When Co5 Ir2 Ni1 in C2/m is calculated with DFT (PBEsol), the magnetic moment is 1.10 μB/atom.

We ran DFT (PBEsol) on Co1 Fe2 Ni1 in Cmcm and found that its magnetic moment is 1.90 μB/atom.

When Ca1 Fe1 O6 Pb1 Ta1 in F-43m (external pressure of 6 GPa) is calculated with DFT (PBE) (remark: doubtful), the magnetic moment is 0.10 μB/atom.

When LiNiO2 in P4/mmm is calculated with DFT (PBE), the magnetic moment is 0.04 μB/atom.

We ran RPBE on Al1 As1 Ce2 Co2 in P4mm and found that its magnetic moment is 0.41 μB/atom.

When Co1 Fe3 Mn1 Ni3 in Pmm2 (external pressure of 3 GPa) is calculated with DFT (PBEsol), the magnetic moment is 1.67 μB/atom.

When K1 S2 V1 in R3m is calculated with vdW-DF2, the magnetic moment is 0.50 μB/atom.

When Cd1 Mn1 Se2 in P3m1 (at the lattice parameters of CdZnSe2) is calculated with rSCAN, the magnetic moment is 1.25 μB/atom.

We ran DFT (PBEsol) on Cu3 Fe5 in I4/mmm and found that its magnetic moment is 1.60 μB/atom.

We ran PW91 on Fe2 Ni3 Pd2 Ru1 in Pmm2 ((010) plane strained biaxially by +1.5%) and found that its magnetic moment is 1.23 μB/atom.

We ran r2SCAN meta-GGA on K4Na2Co2O5 in P42/mnm and found that its magnetic moment is 0.00 μB/atom.

Experiment gives Fe (bct, I4/mmm) a saturation moment per atom of 2.2 μB (40 K, 0.8 nm film on MgO(001), Au capped, polarised neutron reflection). When Fe in I4/mmm (uniaxial strain ∥ [100]: +0.8%) is calculated with DFT-LDA, the magnetic moment is 0.00 μB/atom.

We ran DFT (PBE) on Co1 Cu1 in C2/m (uniaxial strain ∥ [100]: +0.8%) and found that its magnetic moment is 0.80 μB/atom.

We ran DFT (PBEsol) on Ce3 Cl3 O6 Ta1 in P63/m ((0001) plane strained biaxially by +1.6%) and found that its magnetic moment is 0.15 μB/atom.

We ran DFT (PBEsol) on Fe4Co in Fmmm and found that its magnetic moment is 2.19 μB/atom.

We ran DFT-LDA on Fe1 Mn1 Ni2 in Imm2 and found that its magnetic moment is 0.00 μB/atom.

We ran r2SCAN meta-GGA on C1 Cr1 N3 Ti3 in Cm and found that its magnetic moment is 0.21 μB/atom.

Experiment gives Fe0.5Ni0.5 (alloy, Fm-3m) a saturation moment per atom of 1.65 μB (magnetisation). We ran DFT (PBE) on Fe1 Ni1 in R-3m and found that its magnetic moment is 1.54 μB/atom.

We ran DFT (PBEsol) on Co6 Pd1 in P-3m1 ((0001) plane strained biaxially by +1.5%, remaining dimensions unchanged) and found that its magnetic moment is 1.45 μB/atom.

We ran rVV10+U on WVO4 in P-421m and found that its magnetic moment is 0.17 μB/atom.

We ran DFT-LDA on Se8 Sn1 Ti2 V1 in P-3m1 ((0001) plane strained biaxially by -3.6%) and found that its magnetic moment is 0.05 μB/atom.

When Mg8Sc2Fe in P4/mmm is calculated with DFT (PBE), the magnetic moment is 0.13 μB/atom.

When LiFeSO4 in Cmcm is calculated with r2SCAN meta-GGA, the magnetic moment is 0.00 μB/atom.

When Br1 Cl1 H4 Mn1 O2 in Cm is calculated with r2SCAN meta-GGA, the magnetic moment is 0.56 μB/atom.